First-principles data

| Crystal | Space group | Case | measured | Theory | Calculated band gap [eV] |
|---|---|---|---|---|---|
| Cu2CdSiS4 | Pmn21 | at 5 GPa | Cu2CdSiS4 (Pmn21) at ambient pressure: optical gap = 2.52 eV (at an unstated temperature, by diffuse reflectance spectroscopy) | PBEsol+D3(BJ) | 1.18 |
| BeCd2Se2Te | P3m1, #156 | - | - | DFT-LDA | 0.80 |